Calculated properties

PdAu in #187 / DFT-PBEsol / electrical resistivity at 300 K 5.1 μΩ cm [experiment: PdAu (alloy, Fm-3m): resistivity 23.53 μΩ cm (293 K, recommended value from a critical evaluation of measurements)]
Nb6WAl in Cmmm / DFT-PBEsol / electrical resistivity at 300 K 28.2 μΩ cm